Ca₂PN₃ (space group Cmce) was studied in an estimate of Ce³⁺'s light (PBEsol ΔSCF and a learned potential's force constants), where its estimated Ce³⁺ Stokes shift equals 0.37 eV and its estimated FWHM of each of the two Ce³⁺ emission bands at room temperature equals 250 meV. A (201̄)-oriented surface of X2-Y₂SiO₅ was studied in DFT (r2SCAN), where its ionization potential equals 6.6 eV. Substitutional P on the Te site in In₇Te₁₀ (indium telluride) (space group R32) was studied in the study of a defect (r2SCAN+rVV10, against HSE06's band edges), where its defect formation energy at mid-gap under the most favorable growth conditions equals 1.13 eV. Within DFT (r2SCAN), VP₂ (vanadium phosphide) (space group C2/m) is found to have a calculated electronic band gap of 0.0 eV.